First-principles data

Compound, Symmetry, Case, measured, Functional, Remark, Result
W3Ni, "Pm-3n, no. 223", lattice fixed to that of Cr3Ni, -, DFT (PBEsol), -, average nearest-neighbor distance ⟨dNN⟩ 2.287 Å; avg. NN distance at the W site (14 neighbors) 2.581 Å
CdSnO3, R-3c, -, -, LAK, -, electron band mass 0.20 m0
OsO4 (osmium(VIII) oxide), "I-42m, no. 121", pressure: 4 GPa, -, rSCAN, -, hole effective mass mh* harmonically averaged over directions 3.720 m0
γ''-NbNi3, "I4/mmm, no. 139", (001)-plane biaxial strain: -0.75%, -, vdW-DF-cx, -, density of states within about 0.2 eV of the Fermi energy 0.421 states/eV per atom; average Fermi velocity 4.006 10⁵ m/s
Ti2SiC, "P63/mmc, no. 194", -, -, LAK, doubtful: it includes the strain energy of another functional's geometry, enthalpy of formation -0.8 eV/atom
Mg4NiRhPt2Sb4, "I222, no. 23", -, -, PET-OMat-S (machine-learned potential), without LO-TO splitting, ω_max(Γ) 266 cm-1
Sb2O3 (diantimony trioxide), "P21/m, no. 11", pressure: 4 GPa, Sb2O3 (Fd-3m) at ambient pressure: volume 17.34 Å³/atom (diffraction), r2SCAN+D3(BJ), -, mean atomic volume 15 A^3/atom
Ti5Nb, "Amm2, no. 38", "-3% strain along the [001] axis, no transverse cell relaxation", -, DFT (r2SCAN), -, density of states within about 0.2 eV of the Fermi energy 1.240 states/eV per atom; energy relative to the unstrained structure 10.63 meV/atom; uniaxial stress σ (positive in tension) -5.250 GPa
zinc-blende BeS, F-43m, +1% biaxial strain in the (001) plane, -, SevenNet-l3i5 (machine-learned potential), -, energy relative to the unstrained structure 1.207 meV/atom; average in-plane stress (tensile positive) 1.324 GPa
InBi (indium monobismuthide), "Fm-3m, no. 225", -, -, DFT (PBEsol), -, density of states within about 0.2 eV of the Fermi energy 0.627 states/eV per atom; average Fermi velocity 11.17 10⁵ m/s; G_Hill 10.31 GPa; Young's modulus (Voigt–Reuss–Hill average) 28.98 GPa; single-crystal elastic constant C11 111.5 GPa; single-crystal elastic constant C12 20.27 GPa
CsNa2TaSe4, I-42m, -, -, PET-MAD-S 1.6+D3(BJ) (machine-learned potential), -, bulk modulus B0 22 GPa
Mg3MoN4, Pmn21, -, -, GLLB-SC, -, calculated bandgap 5.0 eV
Y5N, R-3m, -, -, optPBE-vdW, -, calculated bandgap 0.0 eV
h-ZrRuP, P-62m, "+1% biaxial strain in the (11-20) plane, other dimensions held", -, DFT (r2SCAN), -, average nearest-neighbor distance ⟨dNN⟩ 2.555 Å; minimum first-shell distance around Ru 2.480 Å; longest Ru–neighbour distance in the first coordination sphere 3.046 Å
HfTaZr2Ge2, "P4mm, no. 99", -, -, hybrid DFT (HSE06), -, density of states within about 0.2 eV of the Fermi energy 0.589 states/eV per atom; G_Hill 50.62 GPa; Young's modulus (Voigt–Reuss–Hill average) 135.6 GPa; single-crystal elastic constant C11 177.4 GPa; single-crystal elastic constant C12 127.5 GPa; single-crystal elastic constant C13 89.75 GPa
C2H7N3O2, P-1, -1.2% biaxial strain in the (010) plane, -, B3LYP, -, calculated bandgap 5.4 eV
Sc4PtCu2Ga, "R-3m, no. 166", -, -, DFT-LDA, doubtful: it includes the strain energy of another functional's geometry, enthalpy of formation -0.6 eV/atom
LaRhSi2, "Cmcm, no. 63", -, -, DFT (r2SCAN), -, density of states within about 0.2 eV of the Fermi energy 0.508 states/eV per atom
Na2ZnSiTe4, "I-4, no. 82", -, -, PET-OMat-S (machine-learned potential), -, enthalpy of formation -0.5 eV/atom
Al2Ni, "I4/mcm, no. 140", -, -, rSCAN, doubtful: it includes the strain energy of another functional's geometry, enthalpy of formation -0.5 eV/atom
Li6PO5I, F-43m, -, -, r2SCAN0, -, calculated bandgap 8.1 eV
LiAlSe2, I4/mcm, -, "LiAlSe2 (Pna21): band gap 3.6 eV (powder, optical band gap)", DFT (PBEsol), -, calculated smallest direct gap 2.727 eV
UAs, Pm-3m, -, -, PBEsol+SOC, -, net magnetic moment μ 1.2 Bohr magnetons per atom
ordered BaS0.2Se0.8, "Immm, no. 71", -, -, hybrid DFT (HSE06), -, enthalpy of formation -2.3 eV/atom
Sc2In2As3F3, "C2, no. 5", -, -, PET-MAD-S 1.6+D3(BJ) (machine-learned potential), without LO-TO splitting, ω_max(Γ) 415 cm-1
ZnCd2HgS4, "I-42m, no. 121", -, -, DFT (PBEsol), -, onset of the high-absorption region (α ≥ 10/μm) 2.390 eV; R(589 nm) 24.22 %; refractive index at 589 nm 2.884; optical constant k at λ = 589 nm 0.373; refractive index at 193 nm 2.043; optical constant k at λ = 193 nm 1.789
Ca2Nb2Ni11Pd, I4/mmm, -, -, DFT (r2SCAN), -, calculated bandgap 0.0 eV
Sc3Hf2N4, "R-3m, no. 166", +0.5% [0001] uniaxial strain, -, DFT (r2SCAN), -, mean transverse strain ε_trans -0.072 %
Sc2In2GaN5, R-3m, -, -, PBEsol0, -, mean atomic volume 11 A^3/atom
ZrS3 (zirconium trisulphide), "Cmcm, no. 63", pressure: 3 GPa, "ZrS3 (monoclinic, P21/m) at ambient pressure: density 3.66 g/cm³ (298 K)", HSE06+D3, -, lattice constant a 5.027 Å; unit cell dimension b 17.67 Å; c lattice constant 3.585 Å; crystal density 3.909 g/cm^3; average nearest-neighbor distance ⟨dNN⟩ 2.316 Å; minimum first-shell distance around Zr 2.580 Å
Mg6Rh2Pt, "P-3m1, no. 164", -, -, SCAN, -, density of states within about 0.2 eV of the Fermi energy 0.270 states/eV per atom
Ni9AuSn2, P-3m1, -, -, AM05, doubtful: it includes the strain energy of another functional's geometry, enthalpy of formation 0.0 eV/atom